Task: estimate the PBEsol result for Sr2ZnCdO2S2 [Cm].
Answer: average electron effective mass 0.26 m_e

In the lab, FeAsS (P21/c) at ambient pressure shows a volume of 14.62 Å³/atom (diffraction).
Q: What does PET-OMAD-S (machine-learned potential) give for FeAsS [P2_1/c] (at 3 GPa)?
A: The cell volume per atom is 13.6 Å³ per atom.

Task: estimate the HSE06 result for YCO3F [P-62m].
Answer: calculated bandgap 6.62 eV

Task: estimate the SevenNet-l3i5 (machine-learned potential) result for Ta4NiCo intermetallic [I422] (remark: without LO-TO splitting).
Answer: highest-frequency Γ mode without LO–TO splitting 278 cm-1

Task: estimate the MS-B86bl result for rock salt CdS (+1% [111] uniaxial strain).
Answer: strain energy per atom 0.479 meV per atom and σ (uniaxial, tension positive) 0.920 GPa

Task: estimate the HSE06 result for Lu2PdAg [P4/mmm] (+1.5% uniaxial strain along [110], other dimensions held) (remark: without LO-TO splitting).
Answer: highest-frequency Γ mode without LO–TO splitting 124 cm-1

Task: estimate the MACE-MPA-0 (machine-learned potential) result for the indium aluminum nitride InAl4N5 [I-4m2] (remark: without LO-TO splitting).
Answer: highest-frequency Γ mode without LO–TO splitting 811 cm-1

Q: What does MACE-MPA-0 (machine-learned potential) give for BaRuGa3 [I4mm]?
A: The cell volume per atom is 23.8 Å³ per atom.

Q: What does OFR2 give for the scandium carbide Sc3C [R-3m]?
A: The mean density of states in a window of roughly ±0.2 eV centred on EF is 1.295 states/eV per atom and the avg. Fermi velocity vF is 1.520 10⁵ m/s.

Q: What does TPSS give for the lead zinc sulfide Pb3ZnS4 [Amm2] (remark: doubtful: it includes the strain energy of another functional's geometry)?
A: The formation enthalpy is -0.46 eV per atom.

Task: estimate the LDA result for the scandium selenide ScSe [P-6m2].
Answer: calculated bandgap 0.00 eV

Q: What does r2SCAN+D3(BJ) give for Au8SnSi [P-42m]?
A: The mean density of states in a window of roughly ±0.4 eV centred on EF is 0.169 states/eV per atom.

Task: estimate the PBEsol result for the zinc hafnium oxide ZnHfO3 [R3c] (with the lattice vectors of ZnGeO3).
Answer: wavenumber of the lowest-lying optical phonon at the Brillouin zone centre (negative if imaginary) 126.7 cm-1, direction-averaged optical dielectric constant 4.841, directionally averaged long-wavelength refractive index 2.200 and extraordinary minus ordinary refractive index -0.088

Task: estimate the AM05 result for TaVSi2P2 [P4mm].
Answer: formation enthalpy -0.68 eV per atom

Q: What does r2SCAN+SOC give for IrCu2Al3 intermetallic [P-3m1]?
A: The formation enthalpy is -0.52 eV per atom.

Measurements on unstrained CuAlTe2 (I-42d) find a band gap of 2.06 eV (approximate).
Task: estimate the M11 result for chalcopyrite CuAlTe2 ((001) plane strained biaxially by -1.6%).
Answer: calculated bandgap 6.55 eV

When In0.5Ga0.5N (alloy, wurtzite, P63mc) is measured, the band gap is 1.75 eV (film, 295 K, optical absorption).
Q: What does TASK give for the indium gallium nitride InGaN2 [R3m]?
A: The calculated bandgap is 0.93 eV.

Task: estimate the rev-vdW-DF2 result for CsSiSe3 [P-1] (remark: doubtful: it includes the strain energy of another functional's geometry).
Answer: formation enthalpy -0.73 eV per atom

Task: estimate the PBEsol result for the cesium strontium osmium oxide Cs2SrOsO6 [Fm-3m] (remark: doubtful).
Answer: total (electronic + ionic) dielectric constant 15.2

Task: estimate the PBEsol result for the silver tantalum niobium oxide Ag2TaNb5O16 [P1] (remark: without LO-TO splitting).
Answer: highest-frequency Γ mode without LO–TO splitting 873 cm-1

Q: What does PET-OMat-S (machine-learned potential) give for Rb2TeO4 [I4/mmm] (remark: without LO-TO splitting)?
A: The highest-frequency Γ mode without LO–TO splitting is 677 cm-1.

Q: What does PBEsol give for AgTlSTe [I212121] (remark: without LO-TO splitting)?
A: The highest-frequency Γ mode without LO–TO splitting is 245 cm-1.

Q: What does HSEsol give for CaTi2Pt2 intermetallic [I4/mmm] (with the lattice vectors of CaZr2Pt2)?
A: The mean density of states in a window of roughly ±0.2 eV centred on EF is 0.453 states/eV per atom.

Q: What does vdW-DF3-opt2 give for BaCa2PSb [P4mm]?
A: The cell volume per atom is 37.1 Å³ per atom.

As measured, Co2MnGa (Fm-3m) has a formation enthalpy of -120 kJ/mol (powder, 298 K, high-temperature direct synthesis calorimetry).
Task: estimate the LDA result for Heusler Co2MnGa [Fm-3m].
Answer: formation enthalpy -0.22 eV per atom

Task: estimate the PET-OMat-S (machine-learned potential) result for Co4N [Pm-3m] (+1% uniaxial strain along [111]) (remark: without LO-TO splitting).
Answer: highest-frequency Γ mode without LO–TO splitting 625 cm-1

Task: estimate the rVV10 result for ZrTeHCl [R3m].
Answer: mh* (harmonic average over directions) 0.885 m_e, G_VRH 22.59 GPa, Young's modulus E in the Hill approximation 56.80 GPa, C11 130.6 GPa and C12 33.65 GPa

Task: estimate the PBEsol result for Al5AsSb4 [I-4m2].
Answer: bulk modulus B0 57 GPa

Task: estimate the PET-OMAD-S (machine-learned potential) result for SnSi3 [P3m1] (+1.5% biaxial strain in the (0001) plane).
Answer: cell volume per atom 23.8 Å³ per atom

Task: estimate the PBEsol result for TiAuIn [F-43m] (+1% biaxial strain in the (001) plane).
Answer: strain energy per atom 1.779 meV per atom and average in-plane normal stress (+ tensile, − compressive) 1.474 GPa

Q: What does rVV10 give for the mercury fluoride HgF [I4/mmm] (at 4 GPa) (remark: without LO-TO splitting)?
A: The highest-frequency Γ mode without LO–TO splitting is 311 cm-1.

Task: estimate the r2SCAN+D3(BJ) result for Pt5S3Se5Te2 [P3m1] ((0001) plane strained biaxially by -2%).
Answer: lattice parameter a 3.656 Å, length of lattice vector c 27.34 Å, volumetric mass density 9.030 g/cm^3, avg. NN distance rNN 2.488 Å, distance from platinum to the closest atom in its first coordination shell 2.423 Å and longest Pt–neighbour distance in the first coordination sphere 2.619 Å